Mn3Ga2Al2 in P4/mmm, No. 123
functional: r2SCAN
total magnetic moment per atom: 0.0 μ_B/atom

Ca2Pt7InP3 in I-4m2, No. 119
functional: r2SCAN
ρ: 12.31 g/cm3
formation energy with respect to competing phases: -34 meV atom⁻¹
cohesive energy: 5.30 eV atom⁻¹
N(EF): 0.31 per eV per atom

UCrC2 in Pnma, No. 62, (111) surface
functional: r2SCAN
specific surface energy: 2.0 J/m2

BeZnSi2As4 in I-4, No. 82, point defect B_Si
functional: a hydrogen-like model (on r2SCAN's band mass)
remark: a hydrogen-like estimate
ionization energy of the deepest defect level, measured from the nearer band edge: 0.05 eV
acceptor level above the VBM: 0.05 eV

K2Se2 in P-62m, No. 189
functional: the study of doping limits (r2SCAN+rVV10, against HSE06's band edges)
p-type Fermi-level pinning energy above the valence-band maximum: -0.38 eV

Zr6O in P-31m, No. 162, point defect Be_i
functional: r2SCAN
Be–host binding energy for a single guest atom: -1.42 eV
relaxation volume of one Be interstitial: 12.0 Å3
change in the cell's net magnetic moment due to a single beryllium interstitial: 0.00 μ_B

Ga4Sb3N in P-43m, No. 215
functional: r2SCAN
shear modulus: 14 GPa
modulus of elasticity: 39 GPa

Sc2Ti2N3 in C2/m, No. 12, (201) surface
functional: r2SCAN
specific surface energy: 2.0 J/m2

GeTe3 in Pmm2, No. 25
functional: r2SCAN+rVV10
total magnetic moment per atom: 0.0 μ_B/atom

BaIn2Te4 in I422, No. 97
functional: the study of doping limits (r2SCAN+rVV10, against HSE06's band edges)
n-type doping limit below the conduction band minimum: -0.34 eV
p-type Fermi-level pinning energy above the valence-band maximum: 0.36 eV
lesser of the p-type doping limit above EV and the n-type doping limit below EC: -0.34 eV

NbOsSi in Pnma, No. 62, (112) surface
functional: r2SCAN
specific surface energy: 2.4 J/m2

Sr3CdO in P4/mmm
functional: r2SCAN+rVV10
bulk modulus K: 40 GPa

Ba2PtGa in R3m, No. 160
functional: r2SCAN+rVV10
volume per atom: 37 Å³ per atom

Zr3Si in P42/n, dilute Sb solute
functional: r2SCAN
solution energy of Sb on the Si site: -2.30 eV
E_sol(Sb_Si) at the solubility limit: 0.13 eV
ΔV per Sb-for-Si substitution: 10.3 Å3
Eb(Sb_Si–vacancy): -0.02 eV

TbSnO3Cl in C2/m, No. 12
functional: HSE06
remark: 4f levels left out
calculated minimum direct energy gap: 5.02 eV
calculated band-gap energy (incl. SOC): 4.96 eV

SrCu3Sn4O12 in Im-3
functional: r2SCAN+U (on a learned potential's structures, which DFT didn't relax again where its forces were small, with any size correction from that potential's own relaxations)
3D O vacancy migration barrier: 0.97 eV

BaBeSiO4 in Cm
functional: r2SCAN
enthalpy of formation: -3.2 eV atom⁻¹

TbMnO3 in P63cm
functional: r2SCAN
volume per atom: 12 Å³ per atom
lab value: TbMnO3 (Pnma): volume 11.49 Å³/atom (diffraction)

LiN2 in P63/mmc, (10-10) surface
functional: r2SCAN+rVV10
WF: 2.7 eV

SrPdGa2 in Cmcm, No. 63, (130) surface
functional: r2SCAN
specific surface energy: 0.8 J/m2

ScSnO2 in R-3m
functional: r2SCAN+rVV10
elongation of the equilibrium crystal shape: 1
equilibrium crystal shape (ECS) flatness: 1.24
percentage of total facet area from the dominant form in the equilibrium morphology: 37 %
Wulff-averaged surface energy: 0.963 J/m2
energy of formation of a 5 nm nanocrystal: -2.582 eV atom⁻¹
Wulff crystal sphericity: 0.92

Cs2CO3 in P2_1/c, No. 14, (010) surface
functional: r2SCAN+rVV10
specific surface energy: 0.3 J/m2

CsCaCo4P4 in P4/mmm, No. 123
functional: PBEsol
volume per atom: 17 Å³ per atom

LuRhGe in Pnma, No. 62
functional: r2SCAN
total magnetic moment per atom: 0.0 μ_B/atom

Sc3Pd2In3 in P-62m, No. 189, (11-21) surface
functional: r2SCAN
specific surface energy: 1.2 J/m2

K2P2S6 in Immm, No. 71
functional: r2SCAN
enthalpy of formation: -0.8 eV atom⁻¹

HfSnO4 in P2/c, No. 13
functional: PBE0
remark: without LO-TO splitting
ω_max(Γ): 770 cm^-1

La6MgSi2 in P-62m, No. 189
functional: r2SCAN
volume per atom: 31 Å³ per atom

MgCd2O3 in P-3m1, No. 164, (01-12) surface
functional: the study of adsorption in HSE06+D4 (starting from r2SCAN's structures)
remark: at this coverage
E_ads(H) from HSE06+D4: -0.179 eV

Ag2CuPO4 in P1
functional: PBE0
calculated E_gap: 2.4 eV

CoNi7Si8 in P-1, No. 2, (100) surface, ISPIN = 1
functional: r2SCAN
WF: 4.7 eV

Ba2InTaO6 in Fm-3m, No. 225, ion: Cu, by: interstitial, directions: 1
functional: a learned potential (on structures that it relaxed and DFT didn't)
MLIP migration barrier of interstitial Cu along the lowest-energy path: 0.99 eV